| Compound | Symmetry | System | expt. | Theory | Remark | Result |
|---|---|---|---|---|---|---|
| Hf3Zr2N5 | R-3m | neutral Hf vacancy (site 1 of 2), 30-atom cell | - | DFT-r2SCAN | - | DOS near EF (about ±0.4 eV) 0.244 states/eV per atom |
| CaMg2I6 | C2/m | - | - | PBE+D3 | - | hole effective mass mh* harmonically averaged over directions 0.639 m0 |
| Ge2Sb2Te5 | P-1 | (100) surface, 10.2 Å film | - | DFT-PBEsol | - | valence band maximum below the vacuum level 4.52 eV |
| monoclinic PtS2Se2Sn | #6 | - | - | PBE+D3(BJ) | doubtful | static εr 22.4 |
| rhombohedral Mg2SSe(11-20) | #160 | 14.2 Å film | - | HSE06@PBE | - | E_vac − E_CBM 2.93 eV |
| monoclinic CaLa5(010) | #12 | 3.8 Å film | - | DFT-PBE | - | surface energy per unit area 0.84 J m⁻² |
| HfZr | P-6m2 | neutral Zr vacancy, 36-atom cell, Zr-rich | - | DFT-PBE | doubtful: it includes the strain energy of another functional's geometry | energy of formation 1.85 eV |
| monoclinic Pb5S3Se2 | #12 | neutral Pb vacancy (site 2 of 3), 30-atom cell | - | DFT (LDA) | - | theoretical max. energy gap near EF 0.517 eV; theoretical energy of the lowest unoccupied state relative to the highest occupied state 0.000 eV |
| Si(001) | - | 16.3 Å film, hydrogen-capped | - | DFT-PBEsol | - | valence band maximum below the vacuum level 4.84 eV |
| trigonal O2Sn(0001) | #152 | 10.4 Å film | bulk O2Sn (P42/mnm): optical gap 3.63 eV (powder, diffuse reflectance) | DFT-PBE | - | theoretical direct gap Eg,dir 1.857 eV |
| trigonal Ga6In2S3Se5 | #156 | - | - | DFT (LDA) | doubtful: it includes the strain energy of another functional's geometry | ΔEf -0.55 eV atom⁻¹ |
| rhombohedral As3Ga5P2(11-20) | #160 | 5.9 Å film | - | DFT-PBEsol | - | E_vac − E_CBM 4.95 eV |
| monoclinic AlAs5GaIn4P | #8 | - | - | SevenNet-l3i5 (machine-learned potential) | - | volume 27.0 Å3/atom |
| orthorhombic SiTi | #65 | - | - | DFT (LDA) | - | volume 13.8 Å3/atom |
| orthorhombic Mo3NbS8 | #25 | substitutional In impurity at the Mo site (site 1 of 3), 1 in 6 | - | r²SCAN+D3(BJ) | - | DOS near EF (about ±0.4 eV) 0.442 states/eV per atom |
| alpha-ClCs | - | - | a = 4.108 Å (ClCs structure) | DFT-PBEsol | - | a 4.063 Å |
| tetragonal InN2Sc | #123 | neutral In-on-Sc antisite, 32-atom cell | - | DFT-PBEsol | - | avg. 1NN radial relaxation around the defect (+ outward, − inward) 0.045 Å; largest displacement magnitude among host-lattice atoms 0.065 Å |
| orthorhombic Ge2Si2TaTi(110) | #22 | 6.3 Å film | - | DFT-PBEsol | - | DOS near EF (about ±0.2 eV) 0.534 states/eV per atom |
| triclinic AlAsGaIn2P3 | #1 | - | - | DFT-r2SCAN | - | ΔH_mix relative to In3GaP3As (Cm) and Al3GaP3As (Cm) 8.473 meV/atom |
| tetragonal Hf3O8Zr | #121 | neutral Hf vacancy (site 2 of 2), 48-atom cell, from the pure elements | - | MACE-MPA-0+D3(BJ) (machine-learned potential) | - | energy of formation 16.55 eV |
| NaLiTaNbO6 | R3 | - | - | rSCAN | doubtful: it includes the strain energy of another functional's geometry | ΔH_mix relative to Li2TaNbO6 (R3) and Na2TaNbO6 (R3) 16.98 meV/atom |
| trigonal C2SiZr | #156 | neutral Si-on-Zr antisite (site 3 of 3), 36-atom cell | - | HSE06@PBE | - | theoretical max. energy gap near EF 0.997 eV; theoretical energy of the lowest unoccupied state relative to the highest occupied state 0.997 eV |
| monoclinic N2OSiTi | #8 | - | - | DFT (LDA) | - | electron effective mass m* 1.74 m0 |
| GeS | - | sheet | - | PBE0@PBE | - | theoretical band gap Eg 3.19 eV |